cesium cadmium tribromide (P63/mmc, #194) by DFT-PBEsol → unit cell dimension a 7.619 angstrom, c 6.703 angstrom [expt.: a = 7.681, c = 6.726 Å]